trigonal NaScCdF6 in P3; DD-RSH-CAM; calculated E_g: 11.01 eV
wurtzite indium(III) phosphide in P6_3mc; DFT-PBEsol; V/N: 25.3 Å³/atom; vs experimental value: InP (F-43m): volume 25.27 Å³/atom (diffraction)